Calculated properties

Pd4GeSi3 (Pm, #6), +1.2% isotropic strain within the (001) plane | WC | theoretical bandgap energy 0.00 eV
SnMgO2 (P21/m, #11), -1% isotropic strain within the (001) plane | PBE0@PBE | theoretical bandgap energy 3.21 eV
YNi2Al3 (P6/mmm), -3% biaxial strain in the (11-20) plane | DFT (PBEsol) | theoretical bandgap energy 0.00 eV
SbVSe4 (P-6m2), +2% biaxial strain in the (11-20) plane | PBE+D3(BJ) | theoretical bandgap energy 0.00 eV
PbZnTe2 (P3m1, #156) | HSE06@PBE | theoretical bandgap energy 0.81 eV
Fe2Ni (Cmme, #67) | DFT-LDA | theoretical bandgap energy 0.00 eV
InBN2 (Amm2, #38) | rev-vdW-DF2 | theoretical bandgap energy 0.47 eV
Nb2ZrMoO8 (Pmm2, #25), -1.5% [010] uniaxial strain | revPBE | theoretical bandgap energy 0.00 eV
LuAuGe (P63mc, #186), -0.75% [11-20] uniaxial strain | DFT (PBE) | theoretical bandgap energy 0.00 eV
cubic perovskite cesium magnesium fluoride | HSE06 hybrid DFT | theoretical bandgap energy 8.98 eV
NbWTe4 (P-6m2), +1% uniaxial strain along [1-100], other dimensions held | rev-vdW-DF2 | theoretical bandgap energy 0.00 eV
Ca2GaTaO6 (I4/m, #87) | HSE06@PBE | theoretical bandgap energy 6.19 eV
Y2Sc3InN6 (C2/m, #12) | GW (G0W0 from PBEsol) | theoretical bandgap energy 1.56 eV
In2GaAlO6 (R3, #146), -1.2% isotropic strain within the (0001) plane | HSE06@PBE | theoretical bandgap energy 3.82 eV
VBrCl (Cm, #8) | PBE+D3(BJ) | theoretical bandgap energy 1.24 eV
GaAlO3 (R32, #155), R32 chemical order, 75% hetero-pairs | HSE06@PBE | theoretical bandgap energy 5.85 eV; vs observed: GaAlO3 (alloy, R-3c): band gap = 6.45 eV (film, XPS energy-loss onset)
Mn2Ni4MgSi (R-3m) | DFT (PBEsol) | theoretical bandgap energy 0.00 eV
AuScO2 (P4mm, #99) | DFT (PBE) | theoretical bandgap energy 0.00 eV
WMoSe2Te2 (P3m1, #156), pressurized to 0.5 GPa | PBE+D3(BJ) | theoretical bandgap energy 0.58 eV
Ta3NbO10 (Amm2, #38), pressurized to 1.5 GPa | DFT (PBEsol) | theoretical bandgap energy 2.85 eV
SrGaGeH (P3m1, #156) | HSE06@PBE | theoretical bandgap energy 1.01 eV
MoSe2 (molybdenum diselenide), sheet | GFN1-xTB (tight binding) | theoretical bandgap energy 1.30 eV
In3GaTe4 (P3m1, #156) | PBE0 | theoretical bandgap energy 1.38 eV
MoNbSe4 (P-6m2, #187) | DFT (PBEsol) | theoretical bandgap energy 0.00 eV